Computed values

With r2SCAN, we obtain for a sheet of Ti2SSe3 (on the lattice of Sn2SSe3) (remark: doubtful: the cells may differ in a second way, such as a distortion that only some of them made, so their differences needn't come from the stated change) an ionization energy of 6.13 eV.

With HSE06, we obtain for monoclinic NbAg₄ [C2/m] (on the lattice of VAg4) a theoretical band gap of 0.00 eV.

Calculations on C10H10Au2Cl2N2S2 [P-1] with B1WC yield a theoretical band gap of 3.21 eV.

With HSE06, we obtain for NbMoSi2C4 [P3m1] (P3m1 order with 10% unlike pairs) a theoretical band gap of 0.00 eV.

With PBEsol, we obtain for monoclinic YbYO₄ [Cm] a volume of 12.2 Å³/atom.

Calculations on monoclinic Mg₂ZnCdSeTe₃ [Pm] with MACE-MPA-0 (machine-learned potential) yield a lowest optical phonon at the zone centre (negative if imaginary) of 33.19 cm⁻¹.

Calculations on tetragonal LiF₅ [I4₁/amd] with r2SCAN yield a formation energy of -0.85 eV/atom.

With PBEsol, we obtain for SrCaNI [P-6m2] a mean electron effective mass of 0.63 m_e.

With HSE06+D3, we obtain for monoclinic C₂H₆Zn [P2₁/c] (at 4 GPa) a longest distance from Zn to its first shell of neighbours of 1.928 Å and a change in volume of -22.34 %.

Calculations on La2Zr2Se7 [Fd-3m] with SG4 (remark: doubtful) yield a hole mass (harmonic mean over directions) of 0.230 m_e.

With BEEF-vdW, we obtain for triclinic C₁₂H₃₆Cl₁₂O₆S₆Tc₃ [P1̄] (at 3 GPa) a largest spin moment on one atom of 2.364 μB.

Calculations on hexagonal MoClI₃ [P6₃mc] (on the lattice of HfClI3) with r²SCAN+D3(BJ) yield a net magnetic moment of 0.40 μB/atom.

Calculations on beta1-Cu₃Al [Fm3̄m] (-1.5% biaxial strain in the (110) plane) with PBEsol yield a volume of 11.8 Å³/atom.

Calculations on cubic PdAgZnAl [P4̄3m] with PBEsol yield a bulk modulus of 138 GPa.

With r2SCAN, we obtain for rhombohedral MgCdZn₂O₄ [R3m] a volume of 12.9 Å³/atom.

With PBEsol, we obtain for rhombohedral SrBiFeNbO₆ [R3] (-2.25% biaxial strain in the (0001) plane, other dimensions held) a net magnetic moment of 0.40 μB/atom.

With PET-MAD-S 1.6 (machine-learned potential), we obtain for monoclinic Ge₂Si₇C₃ [Cm] a lowest optical phonon at the zone centre (negative if imaginary) of 103.5 cm⁻¹.

Calculations on cubic NiAlSn [F4̄3m] (on the lattice of NiAlGe) with rSCAN yield a theoretical band gap of 0.00 eV.

With r2SCAN, we obtain for orthorhombic Ti₂WSn [Cmcm] a formation energy of -0.28 eV/atom.

Calculations on trigonal ordered Mg₀.₅Zn₀.₅S [P3m1] with SCAN+rVV10 yield a formation energy of -1.32 eV/atom.

Calculations on rhombohedral AgCuCl₆ [R3̄] with PBEsol+U yield a density of states within about 0.2 eV of the Fermi level of 0.911 states/eV per atom.

With PBEsol, we obtain for rhombohedral Tl₃AsS₃ [R3m] (-1.6% biaxial strain in the (0001) plane) a strain normal to the (0001) plane of 1.892 %.

With HSE06, we obtain for orthorhombic Rh₆PdPt [Cmmm] a theoretical band gap of 0.00 eV.

With GW (G₀W₀@HSE06), we obtain for monoclinic C₂H₄N₄ [P2₁/c] (at 1.5 GPa) a theoretical band gap of 8.17 eV.

In the lab, N2 (Pa-3) shows an optical gap of 8.5 eV (film, 6 K, VUV absorption). With DD-r²SCANH, we obtain for alpha-nitrogen (N) a theoretical band gap of 14.50 eV.

Calculations on orthorhombic RuCo₃Si₈ [Cmmm] (at 8 GPa) with r2SCAN yield a density of states within about 0.4 eV of the Fermi level of 0.363 states/eV per atom.

With BLYP, we obtain for monoclinic La₄AlSiNO₈ [P2₁/c] (remark: doubtful: it includes the strain energy of another functional's geometry) a formation energy of -3.40 eV/atom.

With HSE12s, we obtain for rhombohedral Cs₅CuAs₂ [R3̄m] a theoretical smallest direct gap of 1.867 eV.

With AM05, we obtain for MnCoPtNi [Pmmm] a density of states within about 0.2 eV of the Fermi level of 1.226 states/eV per atom, a spin polarisation near the Fermi level of 31.09 % and a largest spin moment on one atom of 2.828 μB.

Calculations on Mg2BiPO6 [Cmcm] with r2SCAN yield a mean electron effective mass of 0.83 m_e.

With r2SCAN, we obtain for monoclinic Al₄PAsBiSb [Pm] a volume of 25.9 Å³/atom.

With PET-OMat-S (machine-learned potential), we obtain for tetragonal Sc₅RuAu₄ [P4/mmm] a formation energy of -0.79 eV/atom.